First-principles data

We ran HSE06 on the (11-20) surface plane of Ca2ZrSnO6 (R3, no. 146) (top layer O, then O and O, from the bulk band edges) and found that its IP is 7.47 eV.

We ran r2SCAN+rVV10 on the (110) surface of AgMg2GaSe4 (I-42m) (ending in AgGaSe2 over Se, from the bulk band edges) and found that its IP is 6.23 eV.

When the (101) surface plane of Hg2ZnTe3 (Cc, no. 9) (top layer Te, then Hg2ZnTe, from the bulk band edges) is calculated with HSE06, the IP is 5.34 eV.

We ran r2SCAN on the (001) surface plane of Hg(OH)F (P212121, no. 19) (top layer OHF, then Hg, from the bulk band edges) and found that its IP is 6.53 eV.

When the (001) surface plane of Hf3SiO8 (I-42m, no. 121) (top layer 2 O, then HfSi, from the bulk band edges) is calculated with r2SCAN, the IP is 8.03 eV.

When the (100) surface plane of Si2(CN2)N2 (Aea2, no. 41) (top layer N, then Si, from the bulk band edges) is calculated with HSE06, the IP is 7.68 eV.

When the (100) surface of tetragonal SrTiO3 (I4/mcm) (ending in O over SrTiO, from the bulk band edges) is calculated with r2SCAN, the IP is 6.40 eV. As measured, SrTiO3 (cubic perovskite, Pm-3m) has an ionisation energy of 7.5 eV ((001) face, photoelectron spectroscopy).

When the (101) surface plane of Hg2SnSiP4 (I-4, no. 82) (top layer a half-occupied layer of P, then Hg, from the bulk band edges) is calculated with HSE06, the IP is 5.92 eV.

When the (100) surface plane of CaGe(PO4)2 (C2/c, no. 15) (top layer a half-occupied layer of Ca, then O, from the bulk band edges) is calculated with HSE06, the IP is 5.95 eV.

When the (110) surface plane of K2NiO2 (I4/mmm, no. 139) (top layer K2NiO2, then K2NiO2, from the bulk band edges) is calculated with HSE06, the IP is 5.34 eV.

We ran r2SCAN+U+rVV10 on the (001) surface plane of RbCrI3 (C2/c, no. 15) (top layer I, then Cr, from the bulk band edges) and found that its IP is 5.87 eV.

When the (101) surface plane of Ga2GeTe (I-42d, no. 122) (top layer a half-occupied layer of Ga, then Te, from the bulk band edges) is calculated with HSE06, the IP is 4.83 eV.

We ran HSE06 on the (100) surface plane of C30H28Co2N6O10 (P-1, no. 2) (top layer H (out of CH2), then HO (out of C2H3O), O, H (out of CoHO), CoO (out of CoHO), CH, H, CHNO, CN, CH, C2H2 (out of C2H3O), C, C, CHNO, CH2, CH (out of CH2) and 2 C, from the bulk band edges) and found that its IP is 5.74 eV.

When the (10-11) surface plane of Ce3AlTiS7 (P63, no. 173) (top layer AlS, then a half-occupied layer of S, a half-occupied layer of S and Ce, from the bulk band edges) is calculated with r2SCAN, the IP is 3.78 eV.

When the (01-12) surface plane of CaZn3(CO3)4 (R32, no. 155) (top layer O, then O, ZnC, O and O, from the bulk band edges) is calculated with r2SCAN, the IP is 6.88 eV.

We ran r2SCAN+U on the (310) surface of GeVO4 (I41md) (ending in 2 O over 2 O, GeV and 2 O, from the bulk band edges) and found that its IP is 7.15 eV.